{"compound": "FePt4Pd4", "space_group": "I4/mmm", "method": "PBEsol+DMFT", "computed electronic band gap [eV]": 0.00}
{"compound": "Cu₂ZnGaTe₄", "space_group": "I4̄", "method": "hybrid DFT (HSE06)", "computed electronic band gap [eV]": 0.00}
{"compound": "CaPt₂Au₄", "space_group": "I4/mmm", "method": "mBEEF", "computed electronic band gap [eV]": 0.00}
{"compound": "C₁₀H₁₄O₄Pt", "space_group": "P1̄", "system": "at 2 gigapascals", "method": "HSE06+D3", "computed electronic band gap [eV]": 3.49}
{"compound": "MnGeO₂", "space_group": "Cmc2₁", "method": "PBEsol+DMFT", "computed electronic band gap [eV]": 2.28}
{"compound": "LiCuAg₂Cl₄", "space_group": "Pmm2", "method": "DD-RSH-CAM", "computed electronic band gap [eV]": 4.27}
{"compound": "BaHgAsF", "space_group": "P4/nmm", "method": "PBEsol+D3(BJ)", "computed electronic band gap [eV]": 0.00}
{"compound": "barium selenide", "space_group": "P6₃/mmc", "method": "hybrid DFT (HSE06)", "computed electronic band gap [eV]": 3.20, "measured": "BaSe (Fm-3m): band gap = 3.58 eV"}
{"compound": "Ru2PtAl3", "space_group": "Cmmm", "method": "OFR2", "computed electronic band gap [eV]": 0.00}
{"compound": "LuI₃O₉", "space_group": "P2₁/c", "method": "revPBE0", "computed electronic band gap [eV]": 5.37}
{"compound": "Ba₃Ta₂CrO₉", "space_group": "P3̄m1", "method": "MN12-SX", "computed electronic band gap [eV]": 0.00}
{"compound": "Ca₆SiGeO₂", "space_group": "P4/mmm", "method": "HISS", "computed electronic band gap [eV]": 0.70, "measured": "Ca6SiGeO2 (alloy, Pnma): band gap = 0.84 eV (diffuse reflectance)"}